Crystal & Space group & System & Functional & Result & lab value \\
\hline
MoSi$_{2}$O$_{6}$ & C2/c, #15 & - & r²SCAN+U & net magnetic moment μ 0.22 μB/atom & - \\
YPtGa & Pnma, #62 & - & Meep, on r²SCAN & extinction ratio of the wire-grid polariser at a wavelength of 193 nm 18.3 dB; wire grid polarizer transmission (193 nm) 27 % & - \\
NaCdSbS$_{3}$ & C2/c, #15 & - & r2SCAN & lattice contribution to the thermal conductivity along a at 300 K (Boltzmann transport, r2SCAN functional) 1.15 W/(m K); κ$_{L}$ along b at 300 K (r2SCAN, phonon BTE) 0.97 W/(m K); lattice thermal conductivity along the c axis at 300 K (BTE, r2SCAN) 0.78 W/(m K); r2SCAN BTE mean free path Λ$_{50}$ at 50% thermal conductivity accumulation at 300 K 19.6 nm; mean κ$_{lat}$ at 300 K with no phonon–isotope scattering (r2SCAN phonon BTE) 0.97 W/(m K); relative weight of four-phonon processes in the scattering of heat-conducting phonons at 300 K (r2SCAN Boltzmann transport) 15.9 % & - \\
Pt2Bi3Sb & P21 & - & vdW-DF-cx & average volume per atom 24.8 A^3/atom & - \\
ScMn$_{6}$Si$_{6}$ & P6/mmm, #191 & (10$\bar{1}$1) face & r2SCAN & surface energy γ 2.00 J/m^2 & - \\
BaCdSbF & P4/nmm, #129 & - & r²SCAN+rVV10 & average volume per atom 25.5 A^3/atom & volume 25.53 Å³/atom (200 K, diffraction) \\
DyTcFe & Imma & (011) surface & r2SCAN & workfunction 2.67 eV & - \\
Zr2RuGa3 & Pm & (010) surface & r2SCAN & surface energy γ 1.54 J/m^2 & - \\